First-principles data

DFT (LDA) gives InGaO3 [Cm] (remark: doubtful: it includes the strain energy of another functional's geometry) a formation energy from the elements of -1.95 eV per atom.
DFT-r2SCAN predicts that trigonal InGaAlSb3 [P3m1] has a computed minimum direct band gap of 0.225 eV.
MACE-MPA-0+D3(BJ) (machine-learned potential) predicts that trigonal InScO3 [P3m1] has a single-crystal elastic constant C44 of 22.72 GPa and a Voigt-Reuss-Hill Poisson ratio ν_VRH of 0.314.
SevenNet-l3i5 (machine-learned potential) gives monoclinic Ta2NbC3 [C2/m] (remark: without LO-TO splitting) a highest phonon wavenumber at q = 0 (without LO–TO splitting) of 645 cm⁻¹.
GLLB-SC predicts that Ge3SiO8 [P2] (+1% biaxial strain in the (001) plane) has a computed E_g of 4.64 eV.
DFT-r2SCAN gives L12 Au3Ni [Pm-3m] (at 8 GPa) (remark: doubtful) a near-Fermi-level density of states (DOS, window half-width ≈ 0.2 eV) of 0.532 states/eV per atom.
DFT (LDA) predicts that monoclinic Mg2TiSn3O10 [Cm] (+2.25% (001) biaxial strain, out-of-plane dimension fixed) has a conduction-band effective mass of 0.42 mₑ.
Experimentally, unstrained V3Sn (Pm-3n) has a volume of 15.44 Å³/atom (diffraction). PET-OMat-S (machine-learned potential) gives A15 V3Sn [Pm-3n] ((001)-plane biaxial strain: +1.5%) a volume per atom of 15.4 Å3/atom.
DFT-r2SCAN predicts that orthorhombic ordered Hf0.4Ti0.6N [Immm] ((001)-plane biaxial strain: -0.8%) has a volume per atom of 10.3 Å3/atom.
PBE+D3 gives SrCeO3 [P3m1] (+2.4% biaxial strain in the (0001) plane, other dimensions held) a computed minimum direct band gap of 1.774 eV.
PET-OMAD-S (machine-learned potential) gives tetragonal ordered GaP0.5Sb0.5 [P-4m2] a softest optical mode frequency at q = 0 (negative if unstable) of 72.65 cm⁻¹.
r2SCAN+D3(BJ)-ATM predicts that hexagonal WS2 (tungsten disulfide) [P6_3/mmc] ((0001)-plane biaxial strain: -1.2%) has an E(ε) − E(0) of 5.187 meV per atom and a mean biaxial stress (tension positive) of -3.878 GPa.
PET-OMat-S (machine-learned potential) predicts that MoCr2Pb6 [C222] (remark: not the ground state) has a formation energy from the elements of 0.63 eV per atom.
DFT-PBE gives a nanosheet of NbSSe a work function Φ of 5.81 eV.
PBE+D3(BJ) gives 2H-tungsten diselenide ((0001)-plane biaxial strain: +1.2%) a strain perpendicular to the (0001) plane of -0.457 %.
EAM (force field) predicts that cubic CoAl3 [Pm-3m] has a K_0 of 79 GPa.